Computed values

Compound	Symmetry	Functional	Remark	Result	observed
ZrSiO4 (zirconium silicate)	I41/amd	the RPA on formation and cohesion (on r²SCAN's orbitals)	from hcp Zr	E_f (RPA) -3.41 eV/atom	formation enthalpy = -3.514 eV per atom
NiRhAl2	P4/mmm	the RPA on formation and cohesion (on r²SCAN's orbitals)	-	E_f (RPA) -0.84 eV/atom; E_coh (RPA) 4.93 eV/atom	-
pyrite-type copper disulfide	-	the RPA on formation and cohesion (on r²SCAN's orbitals)	-	E_f (RPA) -0.17 eV/atom; E_coh (RPA) 3.07 eV/atom	-
B3AsP2	Imm2	the RPA on formation and cohesion (on r²SCAN's orbitals)	-	E_f (RPA) -0.39 eV/atom; E_coh (RPA) 4.77 eV/atom	-
Mg2BeB2C3	Amm2	the RPA on formation and cohesion (on r²SCAN's orbitals)	-	E_f (RPA) -0.05 eV/atom; E_coh (RPA) 4.85 eV/atom	-
Li4BaTe3	R-3m	the RPA on formation and cohesion (on r²SCAN's orbitals)	-	E_f (RPA) -1.42 eV/atom; E_coh (RPA) 3.19 eV/atom	-
Al6Ge	R-3	the RPA on formation and cohesion (on r²SCAN's orbitals)	-	E_f (RPA) 0.08 eV/atom; E_coh (RPA) 3.24 eV/atom	-
Na2FeOsO6	P21/c	the RPA on formation and cohesion (on r²SCAN's orbitals)	from ferromagnetic bcc Fe and O2 molecules	E_f (RPA) -1.45 eV/atom	-
Co9S8	Fm-3m	the RPA on formation and cohesion (on r²SCAN's orbitals)	from ferromagnetic hcp Co	E_f (RPA) -0.39 eV/atom	formation enthalpy = -192 kcal/mol (298 K)
beta-Si3N4	P63/m	the RPA on formation and cohesion (on r²SCAN's orbitals)	-	E_f (RPA) -1.20 eV/atom; E_coh (RPA) 5.84 eV/atom	formation enthalpy = -828 kJ/mol, or -1.226 eV/atom (powder, 298.15 K, fluorine combustion calorimetry); Si3N4 (hexagonal): cohesive energy = 5.93 eV per atom (atomization energy from thermochemical data at 298 K)
CuAt	F-43m	the RPA on formation and cohesion (on r²SCAN's orbitals)	-	E_f (RPA) -0.15 eV/atom; E_coh (RPA) 2.41 eV/atom	-
RhB (rhodium monoboride)	I41md	the RPA on formation and cohesion (on r²SCAN's orbitals)	-	E_f (RPA) -0.25 eV/atom; E_coh (RPA) 5.87 eV/atom	-
MgCN2	R-3m	the RPA on formation and cohesion (on r²SCAN's orbitals)	-	E_f (RPA) -0.67 eV/atom; E_coh (RPA) 5.17 eV/atom	formation enthalpy = -61 kcal/mol (298 K)
Zn4Te3Se	I-42m	the RPA on formation and cohesion (on r²SCAN's orbitals)	-	E_f (RPA) -0.68 eV/atom; E_coh (RPA) 2.36 eV/atom	-
HfVF6	Fm-3m	the RPA on formation and cohesion (on r²SCAN's orbitals)	-	E_f (RPA) -3.51 eV/atom	-
Al4Si3	R-3m	the RPA on formation and cohesion (on r²SCAN's orbitals)	-	E_f (RPA) 0.16 eV/atom; E_coh (RPA) 3.59 eV/atom	-
BaLa3Y2ScHfO12	P1	the RPA on formation and cohesion (on r²SCAN's orbitals)	-	E_f (RPA) -3.72 eV/atom	-
YScB2O6	P-1	the RPA on formation and cohesion (on r²SCAN's orbitals)	-	E_f (RPA) -3.34 eV/atom; E_coh (RPA) 6.75 eV/atom	-